Computed values

We ran MS2 on KAs₄O₆I (P6/mmm) and found that its computed smallest direct gap is 3.278 eV.
When HfTaNbN₃ (I4mm) is calculated with r2SCAN, the formation energy is -1.42 eV/atom.
When Cu2O (Pn-3m) (+0.5% uniaxial strain along [001]) is calculated with rigid-ion Morse (force field), the lowest optical phonon at the zone centre (negative if imaginary) is -33.50 cm⁻¹.
In the lab, AlN (wurtzite, P63mc) at ambient pressure shows a bulk modulus of 207.9 GPa. We ran PET-OMAD-S (machine-learned potential) on wurtzite aluminum nitride (P6₃mc) (10 GPa) and found that its bulk modulus is 239 GPa.